Computed values

## OsIrGe (space group P4/nmm)
SevenNet-l3i5 (machine-learned potential) results
ΔHf: 0.06 eV per atom

## ZrPtSi (space group Pnma), (001) biaxial strain, ε = +3%
DFT (PBE) results
calculated bandgap energy: 0.00 eV

## Mg2TiSiO6 (space group Cm)
DFT (PBEsol) results
volume: 10.8 Å³/atom

## TiZr3O8 (space group I4/mmm), at p = 4 GPa
DFT-LDA results
calculated lowest direct bandgap: 1.702 eV

## Zn6AlBi (space group R-3m)
DFT-LDA results
density of states within about 0.2 eV of the Fermi energy: 0.363 states/eV per atom

## Mn4Pd7Ge6 (space group Im-3m)
DFT (PBE) results
net magnetic moment μ: 0.99 μB per atom

## GaAlN2 (space group P3m1)
HSE06@PBE results
calculated lowest direct bandgap: 3.930 eV

## WNi (space group P4/mmm), (001) biaxial strain, ε = -1.6%
DFT (r2SCAN) results
density of states within about 0.2 eV of the Fermi energy: 0.895 states/eV per atom
mean carrier speed at the Fermi energy: 4.367 10⁵ m/s
ΔE vs. the undeformed cell: 8.389 meV atom⁻¹
average in-plane stress (tensile positive): -5.863 GPa

## Ga4TeSe3 (space group P-3m1), +6.75% shear strain between [11-20] and [0001]
rev-vdW-DF2 results
calculated lowest direct bandgap: 0.384 eV

## wurtzite BN
PBE0 results
calculated lowest direct bandgap: 10.64 eV
lab value: BN (hexagonal (layered), P63/mmc): smallest direct gap = 6.42 eV (film, 300 K, photocurrent excitation spectroscopy)

## full-Heusler CrCo2Al, (111) biaxial strain, ε = +1%
MACE-MPA-0 (machine-learned potential) results
volume: 11.8 Å³/atom

## Ba4SrV5O15 (space group P1)
DFT (r2SCAN) results
largest single-site spin moment (m_max): 1.640 μ_B

## YAlO3 (space group Pnma)
PBE0@PBE results
calculated bandgap energy: 8.44 eV

## HfZrCl8 (space group P2)
DFT-LDA results
remark: doubtful
direction-averaged hole mass mh (harmonic mean): 1.938 m₀

## Li3Hg (space group Fm-3m)
revPBE results
bulk elastic modulus: 33 GPa

## PbSiC2 (space group P3m1), P3m1 order with 25% unlike pairs
DFT (PBEsol) results
remark: doubtful: it includes the strain energy of another functional's geometry
ΔE relative to the P63mc configuration: 31.85 meV atom⁻¹

## Cu2HgCl4 (space group I-42m)
GFN1-xTB (tight binding) results
remark: doubtful: it relaxed to a cell whose proportions differ from the given one's by over 8%
lowest q = 0 optical phonon frequency ν_opt (minus sign if imaginary): 60.97 cm^-1

## Cd3ZnS2Se2 (space group Pm)
DFT (PBEsol) results
unit-cell edge length a: 7.155 Å
length of lattice vector b: 4.128 Å
c lattice constant: 7.183 Å
theoretical density: 5.190 g/cm^3
average nearest-neighbor distance: 2.455 Å
conventional unit cell angle β: 109.6 deg

## 4H-SiC, (0001) biaxial strain, ε = +0.75%
DFT (r2SCAN) results
calculated lowest direct bandgap: 3.822 eV
lab value: unstrained SiC (cubic, F-43m): smallest direct gap = 6.0 eV (300 K)

## Ga5P3AsSb (space group Cm)
DFT (PBEsol) results
remark: doubtful: it relaxed to a cell whose proportions differ from the given one's by over 8%
ΔHf: -0.28 eV per atom

## Cu2ClI (space group R-3m)
DFT (PBEsol) results
remark: doubtful
density of states within about 0.2 eV of the Fermi energy: 0.202 states/eV per atom

## NbW3C4 (space group Imm2), biaxially strained by +3% in the (100) plane, cell otherwise fixed
DFT (PBE) results
average nearest-neighbor distance: 2.251 Å
shortest C–neighbor distance in the first coordination shell: 2.234 Å
distance from C to its farthest first-shell neighbor: 2.312 Å

## CdGa2Se4 (space group I-4), lattice fixed to that of CdGa2S4
DFT (PBEsol) results
average nearest-neighbor distance: 2.397 Å
avg. NN distance at the Se site (3 neighbors): 2.438 Å

## PbSiAs2 (space group R3m)
DFT (PBEsol) results
unit-cell edge length a: 4.420 Å
theoretical density: 6.012 g/cm^3
average nearest-neighbor distance: 2.531 Å